First-principles data

Q: What does SCAN give for MnSb<sub>2</sub>O<sub>6</sub> (manganese antimonate) (#162)?
A: The magnetic moment per atom is 0.56 μ_B/atom.
When it is measured, the saturation moment per atom is 0.5444 μB (powder, in a saturating field, 2.4 K, pulsed-field magnetisation up to 25 T).

Task: estimate the rev-vdW-DF2 result for IrPtRu₂Ni₄Si₄ (I4mm).
Answer: magnetic moment per atom 0.05 μ_B/atom

Q: What does BEEF-vdW give for α-titanium tribromide?
A: The magnetic moment per atom is 0.25 μ_B/atom.

Task: estimate the DFT-PBEsol result for BeHgMnSe<sub>3</sub> (#44) (remark: not the ground state).
Answer: magnetic moment per atom 0.83 μ_B/atom

Q: What does DFT (LDA) give for Co3CdN (Pm-3m)?
A: The magnetic moment per atom is 0.60 μ_B/atom.

Task: estimate the DFT (LDA) result for Co<sub>2</sub>NiAl (#123).
Answer: magnetic moment per atom 0.63 μ_B/atom

Q: What does rVV10 give for Mn<sub>3</sub>PtN antiperovskite (remark: not the ground state)?
A: The magnetic moment per atom is 1.91 μ_B/atom.

Task: estimate the DFT-r2SCAN result for MnO<sub>2</sub> (manganese dioxide) (#58).
Answer: magnetic moment per atom 0.00 μ_B/atom

Q: What does DFT-r2SCAN give for Sr2CoAuP2 (P-6m2) (remark: doubtful)?
A: The magnetic moment per atom is 0.28 μ_B/atom.

Q: What does DFT-PBEsol give for K2NiF4-type Sr<sub>2</sub>MnO<sub>4</sub> (+2.4% (100) biaxial strain) (remark: not the ground state)?
A: The magnetic moment per atom is 0.43 μ_B/atom.

Q: What does DFT (LDA) give for stannite-type CuMn<sub>2</sub>InSe<sub>4</sub> (#121) (-2.25% (001) biaxial strain)?
A: The magnetic moment per atom is 0.00 μ_B/atom.

Task: estimate the WC result for NiPtAl<sub>2</sub> (#123) (at the lattice parameters of RuPtAl<sub>2</sub>).
Answer: magnetic moment per atom 0.00 μ_B/atom